DFT results

Within PBEsol+DMFT, Mn2Rh3Sb (space group P-3m1, No. 164) (biaxially strained by +1.5% in the (0001) plane) is found to have a largest persistent d-electron local moment in the paramagnet of 3.987 μ_B and a highest instantaneous on-site magnetic moment of the d electrons of 4.079 μ_B.

Within TM, C4H12Ag2N4O8Pt (space group P21/c, No. 14) (at 1.5 gigapascals) is found to have a calculated minimum vertical band gap of 1.373 eV.

Within r²SCAN, MgZnMo2O8 (space group P2) is found to have a minimum distance from Mo to its nearest neighbors of 1.776 angstrom and a longest center-to-vertex distance in the Mo coordination polyhedron of 1.888 angstrom.

Within PET-MAD-S 1.6 (machine-learned potential), Al6AsSb5 (space group Cm, No. 8) is found to have an elastic Debye temperature θ_D of 287.2 K.

Within DFT-LDA, ordered Hf0.25Zr0.75CoPtIn (space group P-43m, No. 215) (ferromagnetic alignment) is found to have a net magnetic moment μ of 0.3 Bohr magnetons per atom.

Within rev-vdW-DF2, MnMoSe4 (space group C2/m, No. 12) (lattice fixed to that of CrMnSe4) is found to have an average nearest-neighbour interatomic distance of 2.493 angstrom and an average Mo-site bond length (6 nearest neighbors) of 2.548 angstrom.

Experimentally, MgMoO4 (C2/m) has a band gap of 4.97 eV (single crystal, optical absorption edge). MgMoO4 (space group C2/c, No. 15) was studied in HSE, where its calculated band gap E_g equals 4.2 eV.

Within DFT-LDA, LaRuSiSn (space group P21/m, No. 11) (lattice fixed to that of LaRuGeSi) is found to have an electronic density of states near the Fermi level (within about 0.2 eV) of 0.395 states/eV per atom.